Task: estimate the DFT-r2SCAN result for w-BN (P63mc).
Answer: V/N 5.9 Å³ per atom
As measured, BN (F-43m) has a volume of 5.91 Å³/atom (diffraction).

Q: What does DFT-r2SCAN give for IrK2LaO6 (Fm-3m, no. 225)?
A: The total magnetic moment per atom is 0.20 μB per atom.

Q: What does r2SCAN+rVV10 give for Br4Eu3Mg2P2 (P-3m1, no. 164) (remark: the magnetic order is undecided)?
A: The total magnetic moment per atom is 1.91 μB per atom.

Q: What does r2SCAN+rVV10 give for NbSiBr6Cl2 (C2/m)?
A: The formation energy is -1.08 eV per atom.

Task: estimate the r2SCAN+U result for AlCr3Fe4O12 (R32, no. 155).
Answer: V/N 9.8 Å³ per atom

Q: What does DFT-r2SCAN give for Mo8P5 (Pm)?
A: The occupied Mo d-band center is -3.03 eV.

Task: estimate the DFT-HSE06 result for Bi2O2Se (I4/mmm).
Answer: calculated electronic band gap 1.15 eV

Q: What does DFT-r2SCAN give for FLuSe (Pnma, no. 62)?
A: The V/N is 20.2 Å³ per atom.

Q: What does DFT-HSE06 give for Cu6S8WZr (F-43m, no. 216)?
A: The calculated lowest direct bandgap is 2.37 eV.

Task: estimate the r2SCAN+U fit to orders, mean field result for F7KMo2 (Fm-3m, no. 225) (transition: Néel).
Answer: molecular-field Néel point (fit to ordered spin states) 368 K

Q: What does DFT-PBE give for B3TiW (Cmcm, no. 63)?
A: The total magnetic moment per atom is 0.00 μB per atom.

Q: What does DFT-r2SCAN give for ReZr (R-3m, no. 166) (spin-unpolarized)?
A: The formation energy is -0.34 eV per atom.

Q: What does DFT-r2SCAN give for NiTi (P31m, no. 157)?
A: The B0 is 162 GPa.
In experiments on NiTi (phase not stated), the bulk modulus is 140 GPa.

Q: What does DFT-r2SCAN give for CuIrS3 (Cmc21, no. 36)?
A: The V/N is 16.1 Å³ per atom.

Q: What does DD-r2SCANH with spin-orbit coupling give for O5Ta2 (I41/amd, no. 141)?
A: The calculated electronic band gap is 4.47 eV.
Measurements on O5Ta2 (phase not stated) find a band gap of 4.0 eV (n-type).

Q: What does DFT-r2SCAN give for F6PRb (P63mc, no. 186)?
A: The V/N is 18.6 Å³ per atom.

Q: What does DFT-r2SCAN give for BPO4 (P2/c)?
A: The density is 3.01 g/cm^3, the energy above the convex hull of competing phases is 28 meV/atom and the E_coh is 5.91 eV per atom.
In experiments on BPO4 (I-4), the density is 2.81 g/cm³.

Q: What does DFT-r2SCAN give for BiBr3O3Y2 (C2/m, no. 12)?
A: The calculated electronic band gap is 4.24 eV.

Q: What does r2SCAN+U give for FeLi2O3 (Cc, no. 9)?
A: The maximum on-site magnetic moment is 3.27 μ_B, the magnetization is 0.00 T and the energy of the lowest non-ferromagnetic order relative to the ferromagnetic state is -47.6 meV per magnetic atom.

Q: What does r2SCAN+U give for CrF6KV (F-43m, no. 216)?
A: The density is 3.36 g/cm^3 and the energy above the convex hull of competing phases is 1 meV/atom.

Task: estimate the DFT-r2SCAN result for Li3AuC4 (I4/mmm).
Answer: high-frequency dielectric constant ε∞ (r2SCAN) 3.74

Q: What does DFT-PBE give for H3LaLi (Pm-3m, no. 221)?
A: The formation energy is -0.44 eV per atom.

Task: estimate the DFT-r2SCAN result for Fe7ZnAs8 (Pbam).
Answer: V/N 15.5 Å³ per atom

Q: What does r2SCAN+U give for CsMnCl4 (R-3)?
A: The total magnetic moment per atom is 0.67 μB per atom.

Task: estimate the DFT-r2SCAN result for I2Li6S4Si (P1, no. 1).
Answer: density 2.59 g/cm^3 and E_coh 3.52 eV per atom

Q: What does DFT-r2SCAN give for Cs2Hg2O3 (Imm2, no. 44)?
A: The total magnetic moment per atom is 0.00 μB per atom.

Q: What does DFT-HSE06 give for SrN2 (I4/mmm)?
A: The maximum on-site magnetic moment is 0.29 μ_B and the magnetization is 0.00 T.

Q: What does r2SCAN+U+rVV10 give for LiMnPO4·6H2O (R3, no. 146)?
A: The density is 2.17 g/cm^3 and the energy above the convex hull of competing phases is 30 meV/atom.

Q: What does DFT-r2SCAN give for AlAsO3 (R-3, no. 148)?
A: The formation energy is -2.29 eV per atom.

Q: What does DFT-r2SCAN give for EuSnP (P4/nmm)?
A: The formation energy is -0.95 eV per atom.

Task: estimate the r2SCAN+rVV10 result for Br4CrRb2 (P4/mmm, no. 123).
Answer: calculated lowest direct bandgap 2.41 eV

Q: What does DFT-HSE06 give for GaI3 (P21/c, no. 14)?
A: The calculated electronic band gap is 3.18 eV.